Simulation summary

With SevenNet-0 (machine-learned potential), we obtain for Cd3HgZn4Se8 (R3m) (under 4.5 GPa pressure) a V/N of 24.8 Å³/atom.
With r2SCAN, we obtain for In3AlN3Sb (Pm) a V/N of 19.3 Å³/atom.
Calculations on HfFePtSi2 (I-4m2) with PBEsol yield a D_calc of 11.24 g/cm3, a mean nearest-neighbour distance of 2.424 Å, a unit-cell edge length a of 3.826 Å, a lattice constant c of 9.799 Å and an average of the 4 shortest interatomic distances from the Pt site of 2.320 Å.
Calculations on ε-Ti2N (P42/mnm) with mBEEF yield a V/N of 12.2 Å³/atom. Experimentally, it has a volume of 12.37 Å³/atom (diffraction).
With TASK, we obtain for Li2BaNb2O7 (I4/mmm) an average electron effective mass of 0.47 m_e.
Calculations on BiCsSe2 (R-3m) (constrained to the SmCsSe2 lattice) with PBEsol yield a calculated smallest direct gap of 1.310 eV.
Calculations on TaSi5CGe5 (P3m1) with HSE06 (remark: doubtful: it includes the strain energy of another functional's geometry) yield an E_form of 0.44 eV per atom.
Calculations on Mn2CoPd9 (I4/mmm) (I4/mmm order with 56% unlike pairs) with PBEsol yield a mean density of states in a window of roughly ±0.4 eV centred on EF of 1.053 states/eV per atom, a spin polarisation in the vicinity of the Fermi level of -22.83 %, a highest spin magnetic moment among all atomic sites of 3.830 Bohr magnetons and a ΔE relative to the P4/mmm configuration of 1.813 meV per atom.
Calculations on Al2ZrO5 (Cmcm) with MACE-MPA-0 (machine-learned potential) (remark: without LO-TO splitting) yield a highest optical phonon frequency at Γ of 816 cm⁻¹.
Calculations on CsKIn2O2 (Cm) with WC yield a calculated smallest direct gap of 1.324 eV.
With PBEsol, we obtain for CdPb4S3Se2 (I4/mmm) (remark: without LO-TO splitting) a highest optical phonon frequency at Γ of 277 cm⁻¹.
With PET-OMat-S (machine-learned potential), we obtain for MnFe2Al4 (R-3m) a minimum optical phonon frequency ω_min at the Γ point (imaginary modes negative) of 99.32 cm⁻¹.
Calculations on Al4CO4 (Cmc2_1) ([010], [100] shear strain component = +6.75%) with evGW0@r2SCAN yield a calculated smallest direct gap of 6.363 eV and a median photon energy of the optical transitions of 12.02 eV.
Calculations on MgSc2ZrO (P4/mmm) with vdW-DF-C09 (remark: doubtful: it includes the strain energy of another functional's geometry) yield an E_form of -1.35 eV per atom.
With r2SCAN+SOC, we obtain for Zr4Ti4Ag3Au (I4mm) a V/N of 19.1 Å³/atom.
With r2SCAN, we obtain for Ni2BiCuIn8 (P422) a mean density of states in a window of roughly ±0.4 eV centred on EF of 0.432 states/eV per atom.